TiMnGe2 [Pbam] / r²SCAN / maximum local magnetic moment: 2.67 μB / magnetisation μ0M: 0.00 T / magnitude of the spin polarization at the Fermi level: 0.00 % / energy change from FM to the most stable non-FM ordering: -30 meV per magnetic atom
Cs3AcF6 [P2_1/c] / r²SCAN / volume: 26.3 Å^3/atom
MgZnSi2P4 [I-4] / the study of doping limits (r2SCAN+rVV10, against HSE06's band edges) / n-type dopability limit below the conduction-band minimum (CBM): -0.17 eV / p-type Fermi-level pinning energy above the valence-band maximum: 0.52 eV / max(n-type doping limit below CBM, p-type doping limit above VBM): 0.52 eV
SrAlGe [P-6m2] / r2SCAN+rVV10 / ρ: 4.12 g cm⁻³ / decomposition energy (negative if stable): -6 meV per atom / E_coh: 3.82 eV atom⁻¹ / density of states at the Fermi level: 0.39 per eV per atom
CaNi2Ge2 [I4/mmm] / r²SCAN / net transport spin polarization along the majority-spin direction: 0.00 % / minimum plasma energy ħω_p over all directions: 5.27 eV / highest Drude plasma frequency along any direction: 5.27 eV / resistivity scaling figure of merit ρ0 × λ: 9.9 10⁻¹⁶ Ω m² / ρλ figure of merit along the optimum axis: 9.2 10⁻¹⁶ Ω m² / resistivity–mean free path product along the least favorable axis: 11.7 10⁻¹⁶ Ω m²
Y15CoO16(O2)8 [Cm] / r²SCAN (remark: the magnetic order is undecided) / magnetic moment per atom: 0.08 Bohr magnetons per atom
(NH4)8(TeBr6)3(TeIBr5) [P4mm] / HSE06+D3 / E_form: -0.54 eV atom⁻¹
MoTe2 [P6_3/mmc] / the study of doping limits (r2SCAN+rVV10, against HSE06's band edges) / n-type dopability limit below the conduction-band minimum (CBM): -0.86 eV / p-type Fermi-level pinning energy above the valence-band maximum: -1.19 eV
Na2NiSnO4 [P2/m] / r2SCAN+U / maximum local magnetic moment: 1.70 μB / magnetisation μ0M: 0.00 T / energy change from FM to the most stable non-FM ordering: -3 meV per magnetic atom
Na2CuO2 [Immm] / r²SCAN / ρ: 3.64 g cm⁻³ / decomposition energy (negative if stable): 25 meV per atom / E_coh: 3.57 eV atom⁻¹
BiGeTe3 [P-31m] / r2SCAN+D4 / elastic shear modulus: 12 GPa / Young's modulus (Y): 30 GPa
BaCdAs2O7 [P-1], (010) face / band alignment in G0W0 (on r2SCAN's bands) / E_vac − E_VBM (G0W0, lowest-energy surface): 8.79 eV / G0W0 electron affinity of the most stable surface: 3.24 eV
MgMo2O4 [Fd-3m] / r2SCAN+U / elastic shear modulus: 43 GPa / Young's modulus (Y): 118 GPa
PbMg7Ni16O32 [C2] / r2SCAN+U / volume: 10.2 Å^3/atom
MnNb2O6 [Pbcn] / HSE06 / maximum local magnetic moment: 4.24 μB / magnetisation μ0M: 0.00 T / energy change from FM to the most stable non-FM ordering: -4 meV per magnetic atom
Fe17Ti11O42 [P1] / r2SCAN+U / ρ: 4.85 g cm⁻³ / decomposition energy (negative if stable): 14 meV per atom
Ag2MgGeO4 [I-4] / HSE06 with spin-orbit coupling / calculated Eg: 1.93 eV
angelellite (Fe4O3(AsO4)2) / r2SCAN+U / ρ: 4.77 g cm⁻³ / decomposition energy (negative if stable): -2 meV per atom; vs measured: density = 4.867 g/cm³ (angelellite)
Ba7MgSn12O32 [Cm] / DD-r2SCANH with spin-orbit coupling / calculated Eg: 5.04 eV
NbRh3 [Pm-3m] / r²SCAN / elastic shear modulus: 159 GPa / Young's modulus (Y): 400 GPa
marcasite-type OsP2 [Pnnm] / the study of doping limits (r2SCAN+rVV10, against HSE06's band edges) / n-type dopability limit below the conduction-band minimum (CBM): -1.18 eV / p-type Fermi-level pinning energy above the valence-band maximum: -0.54 eV / lower of the two doping limits, each measured into the gap from its band edge: -1.18 eV
Ca2NiGe2 [C2/m] / GGA-PBEsol / elastic shear modulus: 38 GPa / Young's modulus (Y): 96 GPa
Ti4Sb3 [I-43d], (310) face / r²SCAN / E_surf: 1.13 J m-2
rock-salt CaO, nonmagnetic calculation / r2SCANh / volume: 13.7 Å^3/atom; vs measured: CaO (Fm-3m): volume = 13.92 Å³/atom (300 K, diffraction)
CoAl7Ru8O32 [P-1] / r²SCAN / incompressibility: 234 GPa
TlPm4Te3 [Cmmm] / r2SCAN+rVV10 / incompressibility: 60 GPa
stannite-type Cu2FeSnSe4 / r²SCAN / incompressibility: 64 GPa
In4SeS5 [Imma] / r²SCAN / incompressibility: 56 GPa
L21 Cu2MnSn, (110) face / r²SCAN / E_surf: 0.96 J m-2
In6IrO12 [R-3] / HSE06 / calculated Eg (direct): 1.91 eV / calculated band gap including spin-orbit coupling: 1.70 eV
K2ZnGeS4 [I-4] / DD-r2SCANH with spin-orbit coupling / calculated Eg: 4.46 eV
CaCu2Si [P63/mmc] / r²SCAN / magnetic moment per atom: 0.00 Bohr magnetons per atom